First-principles data

| Formula | Symmetry | Case | Method | Remark | Average volume per atom [A^3/atom] | lab value |
|---|---|---|---|---|---|---|
| rock-salt GeS | Fm-3m | at 5 GPa | r²SCAN | - | 18.3 | GeS (Pnma) at ambient pressure: volume = 20.48 Å³/atom (diffraction) |
| Zr3S2Se2Te2 | C2/m, monoclinic | - | DFT-LDA | - | 24.7 | - |
| gamma''-iron mononitride | - | at p = 6 GPa | GGA-PBEsol | doubtful | 9.0 | FeN (F-43m) at ambient pressure: volume = 9.99 Å³/atom (diffraction) |
| TaNbO5 | P21/m, monoclinic | +2.4% uniaxial strain parallel to [010] | GGA-PBE | - | 14.4 | - |
| ZB indium monophosphide | - | ε_biax = +1% in the (001) plane | CHGNet 0.3.0 (machine-learned potential) | - | 26.5 | unstrained InP (F-43m): volume = 25.41 Å³/atom (diffraction) |
| orthorhombic dibarium silicate | Pnma, orthorhombic | - | PET-OMAD-S (machine-learned potential) | - | 15.7 | volume = 15.84 Å³/atom (diffraction) |
| Cd2MgS2Se | Imm2, orthorhombic | - | GGA-PBE | doubtful: the cell isn't fully relaxed | 26.6 | - |
| GeSi2 | Cm | at 6 GPa | GGA-PBE | - | 20.2 | - |
| YAl3N4 | P-43m | at 4 GPa | GGA-PBEsol | - | 11.9 | - |
| Fe2SbO5 | I41/amd, tetragonal | - | GGA-PBEsol | - | 13.4 | - |
| BaSrZnO3 | Imm2, orthorhombic | - | GGA-PBEsol | - | 16.2 | - |
| ordered Si0.5Sn0.5 | Imm2, orthorhombic | - | GGA-PBE | - | 27.7 | - |
| TiSi2O6 | C2, monoclinic | - | GGA-PBEsol | - | 14.6 | - |
| ordered YGaAl0.5In0.5N3 | P1, triclinic | +1.5% uniaxial strain parallel to [001] | DFT-LDA | - | 13.3 | - |
| Nb3CN2 | P-6m2, hexagonal | ε_biax = -4.5% in the (0001) plane | PET-OMat-S (machine-learned potential) | - | 10.6 | - |
| wurtzite aluminium antimonide | - | ε_biax = -1.5% in the (10-10) plane | GGA-PBEsol | - | 28.7 | unstrained AlSb (F-43m): volume = 28.86 Å³/atom (diffraction) |